Simulation summary

Calculations on beta-lead(II) oxide (No. 57) (-1.6% uniaxial strain parallel to [001]) with LDA yield a calculated direct band gap of 2.345 eV. In experiments on unstrained PbO (P4/nmm), the smallest direct gap is 2.84 eV (300 K, optical absorption).
With HSE06+D3, we obtain for silane (No. 217) (ε_biax = -1.6% in the (111) plane) a calculated direct band gap of 8.285 eV.